Simulation summary

* Co6SiGe3 (Cm): MACE-MPA-0 (machine-learned potential) bulk elastic modulus 177 GPa
* SnY₄La₄Ge₃O₂ (Amm2, #38): GGA-PBEsol average volume per atom 24.2 Å³/atom
* GaCd₃Pd₈ (P1, #1): optPBE-vdW D(E) averaged from about 0.4 eV below to about 0.4 eV above EF 0.385 states/eV per atom
* AuK₂Cs₃As₂, (112̄0)-oriented slab, about 9 Å thick (on the ordered crystal's own axes): rev-vdW-DF2 ionization potential 2.61 eV
* BiMgRb (P4/nmm, #129), V_Rb⁰ center, 24-atom cell, from the pure elements: r2SCAN+rVV10 (remark: doubtful: it includes the strain energy of another functional's geometry) energy of formation 2.01 eV
* InSrP (P3m1, #156), V_Sr⁰ center, 27-atom cell: GGA-PBEsol (remark: doubtful) total spin moment per cell 0.240 Bohr magnetons, highest spin moment of any atom 0.024 Bohr magnetons
* Sn4SeTe3 (P2/c), neutral Te-on-Se antisite, 32-atom cell: r²SCAN (remark: doubtful: the cells may differ in a second way, such as a distortion that only some of them made, so their differences needn't come from the stated change) maximum displacement of a host atom from its unrelaxed position 0.198 Å
* SnY₄Te₄ (C2/m, #12), Cd_Y center (next to 1 Sn and 5 Te), 8.33% Cd: HSE D(E) averaged from about 0.4 eV below to about 0.4 eV above EF 0.121 states/eV per atom
* InPt₂SrSb (P2₁/m, #11), (010) face, 9.0 Å film: r²SCAN (remark: doubtful: the cells may differ in a second way, such as a distortion that only some of them made, so their differences needn't come from the stated change) E_vac − EF 3.83 eV
* AgNCO (Cmcm, #63), V_N⁰ center, 32-atom cell, from the pure elements: MACE-MPA-0+D3(BJ) (machine-learned potential) energy of formation -1.63 eV
* rock-salt scandium phosphide, Se_P center, 1 in 27: r²SCAN ΔE_sub -1.06 eV
* PtCoRh₂La₆ (R3, #146), Pd_Rh center (next to 1 Co and 6 La), 1 in 8: r²SCAN a-axis lattice constant 7.167 Å, lattice parameter c 19.81 Å, mean dopant-site bond length (CN = 7) 3.012 Å, relative change in volume per atom 0.370 %
* Sr2FeMoO6 (I4/m), (100) surface, 5.5 Å film: HSE calculated energy band gap 1.44 eV [experimental value: bulk Sr2FeMoO6 (tetragonal double perovskite, I4/m): band gap 0 eV (metallic, no gap)]
* full-Heusler Co₂FeGe, As_Fe center, 1 in 8: r²SCAN (remark: doubtful) spin polarization ratio near the Fermi energy 14.18 %
* Na₃Ba₃PBi₂ (P6̄2m, #189), (101̄0) face, 14.5 Å film: HISS calculated energy band gap 0.88 eV
* Zn₆CdMgO₈ (P3m1, #156), Cd_Zn⁰ center (site 2 of 2), 32-atom cell, from the pure elements: r2SCAN+D3(BJ) energy of formation 1.26 eV
* GaFeGe (Fddd, #70), Sn_Ge center, 1 in 12: GGA-PBEsol D(E) averaged from about 0.4 eV below to about 0.4 eV above EF 0.518 states/eV per atom, spin polarization ratio near the Fermi energy -23.47 %, total spin moment per cell 12.13 Bohr magnetons, highest spin moment of any atom 1.214 Bohr magnetons
* In₈Mg₄Ba (C2/m, #12), Hᵢ⁰ center, 26-atom cell: r²SCAN maximum displacement of a host atom from its unrelaxed position 0.158 Å
* Hf5Te4Se4 (C2/m): r²SCAN average distance from Te to its 3 nearest neighbors 2.852 Å, average distance from Se to its 3 nearest neighbors 2.720 Å
* YBiO3 (R-3), (0001) surface, 4.9 Å film: HSE calculated lowest direct band-gap energy E_dir 2.765 eV [experimental value: YBiO3 (defective fluorite-type cubic, Fm-3m): smallest direct gap 3.6 eV (film, spectroscopic ellipsometry and optical transmission)]
* Ti₆CO₂ (P3̄1m, #162), N_O center, 1 in 6: LAK D(E) averaged from about 0.4 eV below to about 0.4 eV above EF 0.731 states/eV per atom
* GaAl₃In₆P₁₀ (C2, #5): LDA harmonic average of the effective mass of holes over crystal directions 0.196 m₀
* Au₂Ca₄Ge (R3̄m, #166): GGA-PBEsol bulk elastic modulus 43 GPa
* rhombohedral Ni3Se2 (R32), (0001) surface, 19.0 Å film: rVV10 E_vac − EF 5.33 eV